Simulation summary

Experiment gives CoV2O4 (cubic normal spinel, paramagnetic, Fd-3m) a bulk modulus of 178.5 GPa (powder, 295 K, synchrotron XRD in diamond anvil cell).
Q: What does r2SCAN+U give for CoV$_{2}$O$_{4}$ (space group I4$_{1}$/amd)?
A: The B$_{0}$ is 187 GPa.

Task: estimate the r2SCAN+U result for La$_{4}$Ti$_{2}$ReO$_{12}$ (space group R-3).
Answer: B$_{0}$ 165 GPa

Q: What does GGA-PBEsol give for Li6Ni2CuN3 (space group R-3)?
A: The B$_{0}$ is 81 GPa.

Task: estimate the r²SCAN result for Co$_{7}$Pd$_{2}$B (space group Cmcm).
Answer: B$_{0}$ 194 GPa

Task: estimate the GGA-PBEsol result for Mg$_{2}$ScTi$_{2}$VN$_{6}$ (space group P3m1).
Answer: B$_{0}$ 228 GPa

Task: estimate the r²SCAN result for Ti$_{3}$OsIr (space group I4mm).
Answer: B$_{0}$ 216 GPa

Q: What does r²SCAN give for Zr3GeO8 (space group I-42m)?
A: The B$_{0}$ is 218 GPa.

Q: What does r²SCAN give for FePd7Be8 (space group Fd-3m)?
A: The B$_{0}$ is 177 GPa.

Q: What does r2SCAN+rVV10 give for LiY$_{2}$ZrON$_{3}$ (space group R3m)?
A: The B$_{0}$ is 141 GPa.

Q: What does r²SCAN give for Mn$_{20}$Al$_{3}$C$_{6}$ (space group Fm-3m)?
A: The B$_{0}$ is 120 GPa.

Q: What does r²SCAN give for CsBa$_{3}$V$_{7}$RuAs$_{8}$ (space group C2)?
A: The B$_{0}$ is 60 GPa.

Experimentally, MnSi (P213) has a bulk modulus of 164 GPa.
Task: estimate the r²SCAN result for manganese monosilicide (MnSi) (space group Cmcm).
Answer: B$_{0}$ 76 GPa

Task: estimate the r²SCAN result for CaMn$_{4}$Fe$_{3}$O$_{12}$ (space group Im-3).
Answer: B$_{0}$ 194 GPa

Task: estimate the r2SCAN+rVV10 result for CrSbSe3 (space group Pnma).
Answer: B$_{0}$ 41 GPa

Q: What does r2SCAN+rVV10 give for V$_{2}$MoO$_{8}$ (space group C2/m)?
A: The B$_{0}$ is 174 GPa.

Q: What does r²SCAN give for MoCoP$_{2}$ (space group P6$_{3}$/mmc)?
A: The B$_{0}$ is 221 GPa.

Task: estimate the r²SCAN result for LuCr$_{2}$Zn$_{4}$ (space group I4/mmm).
Answer: B$_{0}$ 94 GPa

Task: estimate the r²SCAN result for Ca$_{2}$Mg$_{4}$NiS$_{7}$ (space group R-3m).
Answer: B$_{0}$ 77 GPa

Task: estimate the r²SCAN result for ScMo3Mn2Ru6Ga4 (space group R-3m).
Answer: B$_{0}$ 210 GPa

Task: estimate the r²SCAN result for Y4Zr3O12 (space group P-1).
Answer: B$_{0}$ 169 GPa

Task: estimate the GGA-PBEsol result for Lu2Co15Ru2 (space group R-3m).
Answer: B$_{0}$ 196 GPa

Task: estimate the r2SCAN+rVV10 result for CsNdTe$_{4}$ (space group P4/nbm).
Answer: B$_{0}$ 29 GPa

Q: What does r2SCAN+U give for Cu15Fe3Sc16AlTiO38N (space group Cm)?
A: The B$_{0}$ is 155 GPa.

Q: What does r2SCAN+U give for Cu$_{3}$Os$_{4}$O$_{12}$ (space group C2/m)?
A: The B$_{0}$ is 101 GPa.